Computed values

As measured, bulk Ta2O5 (phase not stated) has a band gap of 3.85 eV (crystalline). Calculations on a (110)-oriented surface of tantalum oxide Ta2O5 (space group #65) (11.1 Å film) with DFT-HSE06 yield a calculated VBM–CBM gap of 3.85 eV. Calculations on Ru7Au (space group Pmm2) (far pair) with GFN1-xTB (tight binding) yield a pairwise interaction energy ΔE_int (positive = repulsive) of 0.119 eV. With PBE+D3(BJ), we obtain for the titanium rhodium chloride TiRhCl6 (space group #5) a mean atomic volume of 22.0 Å³ per atom. With DFT-r2SCAN, we obtain for a neutral Li interstitial defect in CdPbSeTe (space group #160) (28-atom cell) a calculated largest energy gap near the Fermi level of 0.365 eV and a calculated ε(lowest unoccupied) − ε(highest occupied) of 0.000 eV. With DFT-PBEsol, we obtain for intermetallic GdCuAl3 (space group #107) a density of electronic states g(E) within roughly 0.2 eV on either side of the Fermi level of 0.277 states/eV per atom, a DOS spin polarization near E_F of -15.59 % and a highest spin magnetic moment among all atomic sites of 6.821 μB. Calculations on a 2D sheet of HfSeTe (space group #156) (4 layers) with PBE+D3(BJ) yield a density of electronic states g(E) within roughly 0.2 eV on either side of the Fermi level of 0.216 states/eV per atom. Calculations on a neutral Al vacancy in Ga2AlP2As (space group P3m1) (24-atom cell, from the pure elements) with MACE-MPA-0 (machine-learned potential) yield an E_f of 3.16 eV. Calculations on a neutral N vacancy (site 1 of 3) in Sc4InN5 (space group R-3m) (30-atom cell, from the pure elements) with SCAN (remark: doubtful: it includes the strain energy of another functional's geometry) yield an E_f of 2.52 eV. With DFT-PBEsol, we obtain for the (100) surface of TiAl3-type Pd3In (space group I4/mmm) (6.1 Å film) a work function φ of 4.77 eV. With DFT-PBE, we obtain for the (110) surface of diamond cubic Si (space group Fd-3m) (3.9 Å film, hydrogen-capped) an excess energy per unit surface area vs. the bulk and free H2 molecules of 0.129 J m⁻². Calculations on Cd3HgSb4S8Cl4 (space group Pm) with PBEsol+D3 yield a CBM effective mass of 0.44 m0. Calculations on the (110) surface of NiAg2Al5 (space group Pmm2) (11.6 Å film) with DFT-PBEsol yield a calculated VBM–CBM gap of 0.00 eV. Calculations on a (110)-oriented surface of intermetallic FeCo2Ni (space group #123) (6.9 Å film) with vdW-DF-cx yield a density of electronic states g(E) within roughly 0.2 eV on either side of the Fermi level of 1.233 states/eV per atom, a DOS spin polarization near E_F of -67.42 % and a highest spin magnetic moment among all atomic sites of 2.879 μB. Calculations on the (100) surface of FeB-type TiSi (space group Pnma) (9.8 Å film) with DFT-r2SCAN yield a work function φ of 2.92 eV. Calculations on WMoSe3Te (space group C2/m) with r²SCAN+D3(BJ) yield a lattice parameter along the a axis of 27.31 Å, a lattice parameter b of 3.356 Å, a unit cell dimension c of 5.809 Å, a theoretical density of 8.197 g/cm^3, a mean NN distance of 2.559 Å and an angle between the a and c axes of the conventional cell of 101.3 deg. With DFT (LDA), we obtain for a Sb-for-Nb substitution in Nb2CN (space group #187) (25% Sb) a density of electronic states g(E) within roughly 0.4 eV on either side of the Fermi level of 0.435 states/eV per atom. Calculations on a (11-20)-oriented surface of indium gallium nitride InGaN2 (space group #156) (5.0 Å film) with DFT (LDA) (remark: doubtful: it includes the strain energy of another functional's geometry) yield a surface energy σ of 1.67 J m⁻². Calculations on Mo2SSeTe2 (space group #8) with rVV10 yield a lattice parameter along the a axis of 27.71 Å, a lattice parameter b of 3.440 Å and a unit cell dimension c of 5.938 Å. Calculations on a (110)-oriented surface of face-centered cubic Co (5.0 Å film) with DFT-PBE yield a density of electronic states g(E) within roughly 0.2 eV on either side of the Fermi level of 1.230 states/eV per atom, a DOS spin polarization near E_F of -72.40 % and a highest spin magnetic moment among all atomic sites of 1.838 μB. Calculations on a (110)-oriented surface of sodium silver oxide NaAgO (space group #216) (8.1 Å film) with DFT-r2SCAN (remark: doubtful: it includes the strain energy of another functional's geometry) yield a surface energy σ of 0.36 J m⁻². Calculations on the (11-20) surface of LuAuGe (space group P63mc) (8.9 Å film) with DFT-PBE yield a mean NN distance of 2.680 Å, a film thickness measured between the outermost atomic centers of 7.098 Å and a closest atom–atom distance of 2.605 Å. Calculations on a neutral Te vacancy (next to 1 Bi and 2 Sb) in a sheet of Bi2InSbTe6 (20-atom cell, from the pure elements) with LAK (remark: doubtful: it includes the strain energy of another functional's geometry) yield an E_f of 0.85 eV. With rev-vdW-DF2, we obtain for the zinc copper tin oxide ZnCuSn6O8 (space group #107) a theoretical density of 5.826 g/cm^3, a mean NN distance of 2.141 Å, a lattice parameter along the a axis of 5.451 Å, a unit cell dimension c of 18.59 Å, a mean bond length at the Cu site for 4-fold coordination of 1.953 Å and a mean bond length at the Zn site for 4-fold coordination of 2.006 Å. Calculations on Al substituting for Sn (next to 6 As) in Sn4As3P (space group Pm-3m) (1 in 16) with PET-OMAD-S (machine-learned potential) yield a substitutional energy of -0.13 eV. With PET-OMat-S (machine-learned potential), we obtain for a (001)-oriented surface of intermetallic Co3Ni2 (space group #12) (11.6 Å film) a surface energy σ of 2.63 J m⁻². Calculations on Ge substituting for N (site 2 of 5) in Ga6N5P (space group P3m1) (1 in 15) with DFT-r2SCAN yield a density of electronic states g(E) within roughly 0.4 eV on either side of the Fermi level of 0.100 states/eV per atom. Calculations on TiHfSrBaO6 (space group #82) with DFT-PBEsol (remark: doubtful) yield a reciprocal of the direction-averaged inverse hole effective mass of 1.295 m0. Calculations on Nb4As3P (space group #5) with DFT-r2SCAN yield a lattice parameter along the a axis of 4.849 Å, a lattice parameter b of 11.69 Å and a unit cell dimension c of 4.849 Å. With DFT-PBE, we obtain for Bi substituting for Se (site 6 of 6) in HfZrSnSe6 (space group P3m1) (1 in 24) (remark: doubtful: it includes the strain energy of another functional's geometry) a substitutional energy of 2.71 eV. As measured, TaC (Fm-3m) has a volume of 11.04 Å³/atom (diffraction). Calculations on WC-type TaC with PET-MAD-S 1.6 (machine-learned potential) yield a mean atomic volume of 11.6 Å³ per atom. With DFT-PBEsol, we obtain for a (001)-oriented surface of GdFeO3-type RuSrO3 (5.5 Å film) a density of electronic states g(E) within roughly 0.2 eV on either side of the Fermi level of 0.845 states/eV per atom. Calculations on the hafnium vanadium oxide HfVO4 (space group #11) with SevenNet-l3i5 (machine-learned potential) yield a mean atomic volume of 18.8 Å³ per atom.